Computed values

crystal	symmetry	system	theory	remark	result	experiment
Ta₂Co	No. 140	substitutional Nb on the Ta site, 1 in 16	DFT-r2SCAN	-	length of lattice vector a 6.079 Å; c-axis lattice parameter 4.968 Å; average distance from the dopant site to its 15 nearest neighbors 2.973 Å; relative change in volume per atom 0.045 %	-
NiCu₂Al	No. 123	substitutional Hg on the Al site, 1 in 8	DFT-r2SCAN	-	length of lattice vector a 3.558 Å; c-axis lattice parameter 3.744 Å; average distance from the dopant site to its 12 nearest neighbors 2.635 Å; relative change in volume per atom 2.000 %	-
RbMgH2F	P4/mmm	-	DFT-r2SCAN	-	length of lattice vector a 4.077 Å; c-axis lattice parameter 4.099 Å	-
Sc₂Mn₂CSi₂	No. 139	substitutional Ti on the Sc site, 1 in 10	DFT-r2SCAN	-	length of lattice vector a 3.788 Å; c-axis lattice parameter 13.46 Å; mean distance between the dopant and the closest atom 2.136 Å; relative change in volume per atom -0.788 %	-
Ti₇C₂N₅	No. 166	substitutional O on the N site (site 2 of 3), 20% O	DFT-r2SCAN	-	length of lattice vector a 3.015 Å; c-axis lattice parameter 51.80 Å; average distance from the dopant site to its 6 nearest neighbors 2.183 Å; relative change in volume per atom 0.502 %	-
Ba₂Au₄Sn₃Sb	No. 21	substitutional Li on the Au site (site 1 of 3), 1 in 12	DFT-PBEsol	-	length of lattice vector a 6.754 Å; lattice parameter b 6.794 Å; c-axis lattice parameter 11.21 Å; average distance from the dopant site to its 4 nearest neighbors 2.832 Å; relative change in volume per atom 0.044 %	-
Mg₂La₃C	No. 10	-	DFT-PBEsol	-	length of lattice vector a 5.340 Å; lattice parameter b 3.556 Å; c-axis lattice parameter 8.929 Å; mass per unit volume 4.898 g/cm3; avg. NN distance rNN 2.757 Å; average distance from C to its 6 nearest neighbors 2.586 Å	-
KAcCl₄	No. 123	substitutional Ba on the K site, 1 in 4	DFT-r2SCAN	-	length of lattice vector a 5.022 Å; c-axis lattice parameter 7.354 Å; average distance from the dopant site to its 8 nearest neighbors 3.142 Å; relative change in volume per atom 0.626 %	-
CuH	P63mc	-	DFT-PBEsol	-	length of lattice vector a 2.830 Å; c-axis lattice parameter 4.495 Å	a = 2.89, c = 4.61 Å (wurtzite, X-ray and neutron diffraction)
CaMgLaAg	No. 99	substitutional Li on the Mg site, 1 in 8	DFT-r2SCAN	-	length of lattice vector a 3.812 Å; c-axis lattice parameter 7.917 Å; average distance from the dopant site to its 14 nearest neighbors 3.631 Å; relative change in volume per atom -0.051 %	-
W₄Ni₃	No. 1	-	DFT-PBEsol	-	length of lattice vector a 2.639 Å; lattice parameter b 5.979 Å; c-axis lattice parameter 6.626 Å	-
β′-Mg₉Si₅	-	substitutional Co on the Mg site (4-fold site), 1 in 18	DFT-r2SCAN	-	length of lattice vector a 7.071 Å; c-axis lattice parameter 12.13 Å; average distance from the dopant site to its 4 nearest neighbors 2.403 Å; relative change in volume per atom -3.148 %	-
rutile-type RuO₂	-	substitutional Si on the O site, 1 in 16	DFT-r2SCAN	-	length of lattice vector a 4.590 Å; c-axis lattice parameter 3.112 Å; average distance from the dopant site to its 3 nearest neighbors 2.216 Å; relative change in volume per atom 5.079 %	-
SrAuSi	P-6m2	-	DFT-r2SCAN	doubtful: the k-mesh, or the interpolation on it, may be too coarse	length of lattice vector a 4.272 Å; c-axis lattice parameter 4.666 Å	-
La₂Fe₃	No. 164	substitutional Mo on the Fe site (6-fold site), 1 in 18	DFT-r2SCAN	doubtful	length of lattice vector a 4.141 Å; c-axis lattice parameter 8.242 Å; average distance from the dopant site to its 6 nearest neighbors 2.469 Å; relative change in volume per atom 1.545 %	-
Ca6LaTe8	I4/mmm	-	DFT-r2SCAN	-	length of lattice vector a 9.021 Å; c-axis lattice parameter 12.76 Å	-
2H-NbSe₂	No. 194	-	rVV10	-	length of lattice vector a 3.506 Å; c-axis lattice parameter 12.98 Å	a = 3.449, c = 12.54 Å (2H, single crystal)
Heusler ScPd2Sn	Fm-3m	-	DFT-r2SCAN	-	length of lattice vector a 6.540 Å	a = 6.502 Å (polycrystal, powder X-ray diffraction)
YGa₄	No. 74	-	DFT-r2SCAN	-	length of lattice vector a 4.440 Å; lattice parameter b 6.275 Å; c-axis lattice parameter 13.43 Å; mass per unit volume 6.531 g/cm3; avg. NN distance rNN 2.749 Å; shortest interatomic contact 2.612 Å	-
AgNO₃	No. 18	-	DFT-HSE06	-	length of lattice vector a 4.041 Å; lattice parameter b 6.716 Å; c-axis lattice parameter 5.207 Å; mass per unit volume 3.992 g/cm3; avg. NN distance rNN 1.481 Å; shortest interatomic contact 1.241 Å	AgNO3 (Pbca): density 4.352 g/cm³ (292 K)
Al4NP3	R3m	As substituting for P (site 3 of 3), 1 in 12	DFT-r2SCAN	-	length of lattice vector a 3.697 Å; c-axis lattice parameter 36.46 Å; average distance from the dopant site to its 4 nearest neighbors 2.381 Å; relative change in volume per atom 0.728 %	-
TiGeO₄	No. 119	-	DFT-HSE06	-	length of lattice vector a 3.691 Å; c-axis lattice parameter 9.598 Å; mass per unit volume 4.685 g/cm3; avg. NN distance rNN 1.891 Å; shortest interatomic contact 1.883 Å	-
Mg₄FeRh₅	No. 123	-	DFT-r2SCAN	-	length of lattice vector a 3.065 Å; c-axis lattice parameter 15.39 Å; mass per unit volume 7.669 g/cm3; avg. NN distance rNN 2.640 Å; shortest interatomic contact 2.590 Å	-
Zr₂TiO₄	No. 69	-	DFT-r2SCAN	-	length of lattice vector a 6.177 Å; lattice parameter b 6.207 Å; c-axis lattice parameter 8.580 Å; mass per unit volume 5.943 g/cm3; avg. NN distance rNN 2.158 Å; average distance from Ti to its 6 nearest neighbors 2.184 Å	-
Ta₂W₂MoN₅	No. 187	substitutional Zr on the Ta site, 1 in 8	DFT-r2SCAN	-	length of lattice vector a 2.904 Å; average distance from the dopant site to its 6 nearest neighbors 2.267 Å	-
Ga3AlB3N7	R3m	-	DFT-r2SCAN	-	length of lattice vector a 2.925 Å; c-axis lattice parameter 50.42 Å	-
ferrous pseudobrookite (FeTi₂O₅)	-	substitutional N on the O site (next to 1 Fe and 3 Ti), 1 in 30	DFT-r2SCAN	-	length of lattice vector a 3.762 Å; lattice parameter b 9.703 Å; c-axis lattice parameter 10.04 Å; average distance from the dopant site to its 4 nearest neighbors 1.998 Å; relative change in volume per atom -0.100 %	-
Ag₂CuPO₄	No. 1	-	DFT-r2SCAN	-	length of lattice vector a 4.930 Å; lattice parameter b 4.939 Å; c-axis lattice parameter 5.209 Å	-
FeZn	No. 123	-	DFT-r2SCAN	-	length of lattice vector a 2.537 Å; c-axis lattice parameter 3.886 Å; mass per unit volume 8.047 g/cm3; avg. NN distance rNN 2.537 Å; shortest interatomic contact 2.537 Å	-
TaMoN	No. 129	substitutional B on the N site, 1 in 8	DFT-r2SCAN	-	length of lattice vector a 3.095 Å; c-axis lattice parameter 7.811 Å; average distance from the dopant site to its 6 nearest neighbors 2.204 Å; relative change in volume per atom 1.101 %	-
CrHfCN	No. 123	substitutional P on the C site, 1 in 8	DFT-PBEsol	-	length of lattice vector a 3.190 Å; c-axis lattice parameter 4.295 Å; average distance from the dopant site to its 6 nearest neighbors 2.354 Å; relative change in volume per atom 3.648 %	-
Y₃Pd₂Ga	No. 123	-	DFT-r2SCAN	-	length of lattice vector a 3.498 Å; c-axis lattice parameter 10.74 Å	-